Compound & Symmetry & System & Theory & Remark & Result & measured \\
\hline
As1 In1 & - & neutral indium vacancy, 32-atom cell, As-rich & PBE+D3 & - & formation energy 2.90 eV & - \\
monoclinic Mo2 S3 Se3 W1 & No. 8 & free-standing 2D crystal, 2 layers & rev-vdW-DF2 & doubtful & electron affinity (EA) 3.91 eV & - \\
B1 ScN(110) slab & - & 9.6 Å film & LDA & - & electron affinity (EA) 3.39 eV & - \\
moncheite (PtTe2) & - & - & LDA & - & V/N 23.4 Å³/atom & volume 24.43 Å³/atom (diffraction) \\
Ga1 Sb1 & - & - & PBEsol & - & G_Hill 30.45 GPa; aggregate Young's modulus Y (VRH) 76.18 GPa; second-order elastic constant C11 79.54 GPa; second-order elastic constant C12 36.66 GPa; second-order elastic constant C44 38.52 GPa; νH 0.251 & shear modulus 34.2 GPa (isotropic average of measured elastic constants), Young's modulus 88 GPa (zincblende, isotropic polycrystal average), C11 88.39 GPa (single crystal, 298 K), C12 40.4 GPa (single crystal, 298 K, adiabatic), C44 43.3 GPa (single crystal, 298 K, adiabatic), Poisson's ratio 0.3 (sphalerite) \\
orthorhombic C1 W1 & No. 71 & under -1.5% of biaxial strain in the (110) plane & r2SCAN & - & density of states within about 0.4 eV of the Fermi energy 0.482 states/eV per atom & - \\
ScInGe2Sb2Te8 & R3m & - & rev-vdW-DF2 & - & formation energy -0.33 eV atom⁻¹ & - \\
Cu3Au-type MnNi3(111) slab & - & 6.1 Å film & PBE & - & density of states within about 0.2 eV of the Fermi energy 1.213 states/eV per atom; spin polarisation near the Fermi level -36.75 %; largest atomic spin magnetic moment 3.544 Bohr magnetons & - \\
rhombohedral Bi1 Sb1 Se1 Te2 & No. 160 & - & HSE06@PBE & doubtful: the gap is so narrow that the bands may be crossed or inverted & computed VBM–CBM gap 0.02 eV & - \\
MgPbO2 & P4mm & sheet, 1 layer & PBE+D3(BJ) & - & formation energy -1.61 eV atom⁻¹ & - \\
TaReSi4 & C2/m & - & PBE & - & lattice parameter a 8.560 Å; b-axis length 3.228 Å; cell parameter along the c axis 6.518 Å; ρ_calc 9.558 g/cc; mean nearest-neighbor separation 2.635 Å; β (conventional cell) 112.3 ° & - \\
monoclinic Hg2 S1 Te2 Zn1 & No. 8 & - & Stillinger-Weber (force field) & - & bulk modulus 54 GPa & - \\
2H-MoSe2 & - & neutral selenium vacancy, 24-atom cell & optB88-vdW & - & computed occupied-unoccupied gap 0.173 eV & - \\
tetragonal Cs1 F2 K1 & No. 123 & neutral fluorine vacancy (next to 4 Cs and 2 K), 32-atom cell & PBEsol & - & average outward movement of the atoms coordinating the defect site 0.088 Å; greatest distance moved by any host atom 0.207 Å & - \\
tetragonal Cs2 Ni1 O2 & No. 139 & substitutional lithium on the nickel site, 1 in 5 & PBEsol & - & computed maximum gap around the Fermi energy 0.862 eV; computed occupied-unoccupied gap 0.000 eV & - \\
MgCr2O4 & I41/amd & Cl substituting for O, 1 in 16 & r2SCAN & doubtful & total magnetization of the cell 0.292 Bohr magnetons; largest atomic spin magnetic moment 2.587 Bohr magnetons & - \\
hexagonal Cu1 Ru3 & No. 187 & - & PBE & - & density of states within about 0.4 eV of the Fermi energy 0.795 states/eV per atom & - \\
orthorhombic Si4 Ti1 Zr1 & No. 22 & - & LDA & - & density of states within about 0.4 eV of the Fermi energy 0.346 states/eV per atom & - \\
ferroelectric NaNO2(110) slab & - & 11.9 Å film & r2SCAN & - & specific surface energy 0.17 J m⁻² & - \\
2H-PbI2 & No. 164 & free-standing 2D crystal, 1 layer & PBE+D3(BJ) & - & formation energy -0.87 eV atom⁻¹ & - \\
orthorhombic N3 Sc1 Ti2 & No. 71 & - & PET-OMAD-S (machine-learned potential) & - & shear sound speed (polycrystalline) 5.786 km/s; Debye temperature derived from elastic moduli 888.2 K & - \\
hexagonal Mo1 S4 W1 & No. 187 & substitutional chlorine on the sulfur site (next to 3 W), 1 in 16 & PBE+D3(BJ) & doubtful & total magnetization of the cell 0.132 Bohr magnetons; largest atomic spin magnetic moment 0.029 Bohr magnetons & - \\
monoclinic Hg3 S2 Te2 Zn1 & No. 8 & - & PBEsol & - & V/N 27.9 Å³/atom & - \\
monoclinic B2 N3 Sc1(100) slab & No. 12 & 5.3 Å film & LDA & - & work function Φ 4.77 eV & - \\
monoclinic Cu1 Ga1 O8 W2 & No. 3 & neutral tungsten vacancy (6-fold site), 24-atom cell & PBEsol0 & doubtful & computed maximum gap around the Fermi energy 1.894 eV & - \\
trigonal As2 Ba1 Pt2 Sr1 & No. 164 & neutral platinum vacancy, 24-atom cell, from the pure elements & PBEsol & - & formation energy 1.11 eV & - \\
tetragonal LaC2 & No. 139 & - & LDA & doubtful: it includes the strain energy of another functional's geometry & formation energy -0.02 eV atom⁻¹ & formation enthalpy -17 kcal/mol, or -0.246 eV/atom (298 K) \\
vacancy-ordered double perovskite Cs2SnCl6(111) slab & - & 6.2 Å film & HSE06@PBE & - & computed smallest valence-to-conduction band gap at the same k-point 4.218 eV & bulk Cs2SnCl6 (Fm-3m): optical gap 4.89 eV (powder, diffuse reflectance) \\
cubic As1 In4 Sb3 & No. 215 & - & optB88-vdW & doubtful: the k-mesh, or the interpolation on it, may be too coarse & G_Hill 13.57 GPa; aggregate Young's modulus Y (VRH) 36.45 GPa; νH 0.342; Vickers hardness (empirical model) 2.050 GPa; polycrystalline longitudinal sound velocity 3.261 km/s; shear sound speed (polycrystalline) 1.597 km/s & - \\
monoclinic Ge1 S1 Se7 Sn3 & No. 6 & - & PBE+D3(BJ) & - & formation energy -0.32 eV atom⁻¹ & - \\
monoclinic N4 Ti3 Zr1 & No. 12 & - & PBEsol & - & density of states within about 0.2 eV of the Fermi energy 0.403 states/eV per atom & - \\
tetragonal In3 Ru1 & No. 136 & - & PBEsol & - & V/N 22.1 Å³/atom & - \\